Simulation summary

DFT-PBE gives WC-type niobium nitride (space group P6̄m2, No. 187) ((0001)-plane biaxial strain: +1%) a volume per atom of 11.0 A^3/atom. Experiment gives unstrained NbN (P-6m2) a volume of 10.44 Å³/atom (diffraction).